formula & space group & case & method & remark & result & measured \\
\hline
C14H18Ag2Cl4N2 & C2/m & - & HISS & - & theoretical smallest valence-to-conduction band gap at the same k-point 1.912 eV & - \\
orthorhombic PdLaSi$_2$ & Cmcm, No. 63 & (001) biaxial strain, ε = +1.5% & r2SCAN+SOC & - & density of electronic states g(E) within roughly 0.2 eV on either side of the Fermi level 0.386 states/eV per atom & - \\
orthorhombic Pt$_4$Pd$_2$Ge$_3$ & Amm2, No. 38 & uniaxial [010] strain of +2% & r²SCAN & - & density of electronic states g(E) within roughly 0.2 eV on either side of the Fermi level 0.220 states/eV per atom; E(ε) − E(0) 2.075 meV atom⁻¹; stress along the uniaxial loading direction (positive for tension) 2.107 GPa & - \\
UAu2 & P6/mmm & - & DFT-LDA & not the ground state & density of electronic states g(E) within roughly 0.2 eV on either side of the Fermi level 1.729 states/eV per atom; Fermi velocity averaged over the Fermi surface 1.745 10⁵ m/s; spin polarisation of the electronic states near the Fermi level 73.04 %; largest single-site spin moment (m$_{max}$) 1.719 Bohr magnetons & ordered moment = 1 μB (for U, 2 K, magnetometry and neutron diffraction) \\
C10H9N3 & P-1 & at 2 GPa & rVV10 & - & volume per atom 8.7 Å³/atom & C10H9N3 (P-1) at ambient pressure: volume = 10.40 Å³/atom (200 K, diffraction) \\
rhombohedral NiTi$_2$ScO$_6$ & R3, No. 146 & - & PBEsol+SOC & - & density of electronic states g(E) within roughly 0.2 eV on either side of the Fermi level 0.505 states/eV per atom; largest single-site spin moment (m$_{max}$) 1.229 Bohr magnetons; largest magnitude of the atomic orbital moment μ$_L$ 0.146 Bohr magnetons & - \\
cubic HfTlAg$_3$S$_4$ & P-43m, No. 215 & - & HSE & doubtful: two programs disagree under PBEsol & S-wave velocity of the polycrystalline material 1.170 km/s; Debye temperature from elastic constants 130.0 K & - \\
rhombohedral Al$_2$Ga$_5$As$_5$Sb$_2$ & R3m, No. 160 & - & r²SCAN & - & a-axis lattice constant 4.112 Å; c-axis length 70.54 Å; ρ$_{calc}$ 4.923 g/cm³; mean nearest-neighbour distance 2.482 Å & - \\
CTe2 & Pbcn & - & rVV10 & - & hole effective mass (harmonic mean over directions) 0.299 m_e & - \\
trigonal TiCaN$_2$O$_8$ & P-3, No. 147 & - & mBJ & - & hole effective mass (harmonic mean over directions) 1.941 m_e & - \\
Pd5Ag & C2/m & - & GGA-PBEsol & - & volume per atom 14.9 Å³/atom & - \\
monoclinic Sn$_4$Rh$_5$CoZr$_4$ & Pm, No. 6 & - & GGA-PBEsol & - & theoretical band gap 0.00 eV & - \\
tetragonal Ba$_4$Ge$_3$O$_{10}$ & I4/mmm, No. 139 & with the lattice vectors of Ba$_4$Sn$_3$O$_{10}$ & SOGGA11 & - & theoretical smallest valence-to-conduction band gap at the same k-point 0.661 eV & - \\
orthorhombic PtNiNb & Pma2, No. 28 & - & GGA-PBEsol & - & formation energy -0.31 eV per atom & - \\
tetragonal Pb$_4$CdS$_5$ & I4/mmm, No. 139 & [100] axis strained by +2%, remaining dimensions unchanged & r²SCAN & - & CBM effective mass 0.26 m_e & - \\
triclinic C$_8$H$_7$BrO$_2$ & P-1, No. 2 & pressure: 8 GPa & PET-OMat-S+D3(BJ) (machine-learned potential) & - & lowest Γ-point phonon frequency excluding acoustic modes (imaginary reported as negative) 78.45 1/cm & - \\